First-principles data

PET-OMAD-S (machine-learned potential) gives Ni2InSb in Pmn2_1 (uniaxial strain ∥ [010]: +1.5%) a volume of 16.1 Å³/atom.

When unstrained WS2 (P63/mmc) is measured, the volume is 17.68 Å³/atom (diffraction). PET-OMAD-S+D3(BJ) (machine-learned potential) gives tungsten disulfide in P6_3/mmc (+3% (0001) biaxial strain) a volume of 17.3 Å³/atom.

GGA-PBEsol gives InYAlN3 in P21 a volume of 14.1 Å³/atom.

GFN1-xTB (tight binding) predicts that Ga4AlN5 in I-4m2 has a volume of 12.8 Å³/atom.